Simulation summary

Within r2SCAN+D3(BJ), a sheet of TaSn2SSe5 [Cm] (1 layer) is found to have a calculated band gap of 0.00 eV.

Within PBEsol+DMFT, Ti2In5 [#127] is found to have a calculated band gap of 0.00 eV. Measurements on it find a band gap of 0 eV (metallic, no gap).

Within HSE06, Al substituting for Ga (site 2 of 2) in In4Ga3Sb7 [I-4m2] (1 in 6) (remark: doubtful: it includes the strain energy of another functional's geometry) is found to have a ΔE_sub of -0.07 eV.

NiSbTe(0 0 1) [#198] (12.5 Å thick) was studied in HSE06, where its calculated band gap equals 0.00 eV.

Within r²SCAN, PdAu3Sn6 [P21/c] is found to have a minimum optical phonon frequency ω_min at the Γ point (imaginary modes negative) of 18.60 cm-1.

Within HSE06, Ti2Cr2C3(0 0 1) [#12] (4.8 Å thick) (remark: doubtful: it includes the strain energy of another functional's geometry) is found to have a surface formation energy of 2.44 J m⁻².

Within HSE06, ZrPd2Au(1 0 0) [#139] (4.0 Å thick) (remark: doubtful: it includes the strain energy of another functional's geometry) is found to have a surface formation energy of 1.86 J m⁻².

An Ir-for-Cu substitution (Ir_{Cu}) in L12 AuCu3 [#221] (1 of 24 replaced) was studied in HSE06, where its density of states within about 0.4 eV of the Fermi energy equals 0.222 states/eV per atom.